Simulation summary

compound; symmetry; system; theory; remark; result; experiment
Pd₂MoTa; Cmmm; -; DFT-HSE06; -; calculated band gap 0.00 eV; -
delta-Ni₃Nb; -; -; PET-OMAD-S (machine-learned potential); -; lowest optical phonon at the zone centre (negative if imaginary) 142.4 cm⁻¹; -
PtV₅; Cmmm; -; DFT-r2SCAN; -; "density of states within about 0.2 eV of the Fermi level 0.805 states/eV per atom; shear modulus (Hill average) 75.23 GPa; Young's modulus (Hill average) 202.5 GPa; Poisson's ratio (Hill average) 0.346; longitudinal speed of sound in a polycrystal 5.877 km/s; transverse speed of sound in a polycrystal 2.852 km/s"; -
cubic CsO₄Cl; -; -; PBEsol+D3(BJ); -; volume 19.1 Å³/atom; volume 21.01 Å³/atom (diffraction)
RhMoZrHf; P4mm; -; TPSS; -; "density of states within about 0.2 eV of the Fermi level 0.828 states/eV per atom; mean Fermi velocity 3.386 10⁵ m/s"; -
InCd₂Pt; P4/mmm; -; MACE-MPA-0 (machine-learned potential); -; volume 19.7 Å³/atom; -
Ba4SbTe2Cl; I4/mmm; -; r2SCAN+D3(BJ); without LO-TO splitting; top optical phonon 115 cm-1; -
CrCaF₆; R3̄m; keeping the SrCrF₆ lattice; DFT-PBEsol; -; "density of states within about 0.2 eV of the Fermi level 0.841 states/eV per atom; spin polarisation near the Fermi level 100 %; largest spin moment on one atom 1.710 μB"; -
ordered Rb₀.₆Na₀.₄I; Immm; -; DFT-PBEsol; -; "mean electronic relative permittivity 3.234; long-wavelength refractive index (mean over directions) 1.798"; -
GaPtNb; F4̄3m; -; DFT-PBEsol; -; mean electron mass 0.11 m_e; -
Mo₃TiSi₂C₆; P3m1; +0.75% uniaxial strain parallel to [0001]; HISS+SOC; -; calculated band gap 0.00 eV; -
VTiTaN₃; P3; -; SCAN+rVV10; doubtful: it includes the strain energy of another functional's geometry; energy of formation -1.42 eV/atom; -